First-principles data

Formula & Space group & System & expt. & Theory & Result \\
\hline
CaFe2As2 & I4/mmm & double counting: fixed, bands: r2scan, kelvin: 600 & - & r2SCAN+DMFT at 600 K with a fixed double counting, paramagnetic & paramagnetic DMFT band gap 0.0 eV \\
Ga3TiS6 & P-31m & double counting: fixed, bands: pbesol, kelvin: 600 & - & PBEsol+DMFT at 600 K with a fixed double counting, paramagnetic & paramagnetic DMFT band gap 0.0 eV; m*/m$_{DFT}$ from DMFT 2.11; electronic specific heat coefficient γ per formula unit from dynamical mean-field theory 30.4 mJ/(mol K²); maximum persistent local magnetic moment along one axis in the paramagnetic state (DMFT) 0.70 μB; maximum instantaneous local moment along a single axis (DMFT) 1.55 μB \\
Co6Pt2C & Fm-3m & double counting: fixed, bands: r2scan, kelvin: 600 & - & r2SCAN+DMFT at 600 K with a fixed double counting, paramagnetic & paramagnetic DMFT band gap 0.0 eV; maximum persistent local magnetic moment along one axis in the paramagnetic state (DMFT) 0.55 μB; maximum instantaneous local moment along a single axis (DMFT) 1.53 μB \\
Hf$_{3}$TaFe$_{8}$ & No. 156 & double counting: fixed, kelvin: 600 & - & r2SCAN+DMFT at 600 K with a fixed double counting, paramagnetic & paramagnetic DMFT band gap 0.0 eV \\
Co$_{2}$PdAuGe$_{2}$ & No. 38 & double counting: fixed, bands: r2scan, kelvin: 600 & - & r2SCAN+DMFT at 600 K with a fixed double counting, paramagnetic & paramagnetic DMFT band gap 0.0 eV; maximum persistent local magnetic moment along one axis in the paramagnetic state (DMFT) 0.65 μB; maximum instantaneous local moment along a single axis (DMFT) 1.48 μB \\
La3FeTl & P63/mmc & double counting: fixed, bands: r2scan, kelvin: 600 & - & r2SCAN+DMFT at 600 K with a fixed double counting, paramagnetic & paramagnetic DMFT band gap 0.0 eV; m*/m$_{DFT}$ from DMFT 1.30; electronic specific heat coefficient γ per formula unit from dynamical mean-field theory 9.4 mJ/(mol K²); maximum persistent local magnetic moment along one axis in the paramagnetic state (DMFT) 0.41 μB; maximum instantaneous local moment along a single axis (DMFT) 1.78 μB \\
Mg$_{2}$Fe$_{2}$SnGe & No. 99 & double counting: fixed, bands: pbesol, kelvin: 600 & - & PBEsol+DMFT at 600 K with a fixed double counting, paramagnetic & paramagnetic DMFT band gap 0.0 eV; m*/m$_{DFT}$ from DMFT 2.18; electronic specific heat coefficient γ per formula unit from dynamical mean-field theory 22.4 mJ/(mol K²); maximum persistent local magnetic moment along one axis in the paramagnetic state (DMFT) 0.93 μB; maximum instantaneous local moment along a single axis (DMFT) 1.93 μB \\
Mn3B4 & Immm & double counting: fixed, bands: r2scan, kelvin: 600 & Mn3B4 (Immm): band gap = 0 eV (metallic, no gap) & r2SCAN+DMFT at 600 K with a fixed double counting, paramagnetic & paramagnetic DMFT band gap 0.0 eV; local magnetic moment at long times in dynamical mean-field theory 1.34 μB; instantaneous local moment (DFT+DMFT) 2.27 μB \\
MnPd2Al6 & I4/mmm & double counting: fixed, bands: pbesol, kelvin: 600 & - & PBEsol+DMFT at 600 K with a fixed double counting, paramagnetic & paramagnetic DMFT band gap 0.0 eV; maximum persistent local magnetic moment along one axis in the paramagnetic state (DMFT) 2.55 μB; maximum instantaneous local moment along a single axis (DMFT) 2.93 μB \\
LaCo$_{2}$B$_{2}$ & No. 139 & double counting: fixed, bands: r2scan, kelvin: 600 & LaCo2B2 (I4/mmm): band gap = 0 eV (metallic, no gap) & r2SCAN+DMFT at 600 K with a fixed double counting, paramagnetic & paramagnetic DMFT band gap 0.0 eV; m*/m$_{DFT}$ from DMFT 1.13; electronic specific heat coefficient γ per formula unit from dynamical mean-field theory 5.2 mJ/(mol K²); maximum persistent local magnetic moment along one axis in the paramagnetic state (DMFT) 0.05 μB; maximum instantaneous local moment along a single axis (DMFT) 1.39 μB \\
CoPd5Si2 & P-4 & - & - & r2SCAN+DMFT at 600 K with a fixed double counting, paramagnetic & paramagnetic DMFT band gap 0.0 eV; maximum instantaneous local moment along a single axis (DMFT) 1.68 μB; maximum persistent local magnetic moment along one axis in the paramagnetic state (DMFT) 1.08 μB \\
Li3Co3Ga4 & P-3 & double counting: fixed, bands: r2scan, kelvin: 600 & - & r2SCAN+DMFT at 600 K with a fixed double counting, paramagnetic & paramagnetic DMFT band gap 0.0 eV; maximum persistent local magnetic moment along one axis in the paramagnetic state (DMFT) 0.55 μB; maximum instantaneous local moment along a single axis (DMFT) 1.54 μB \\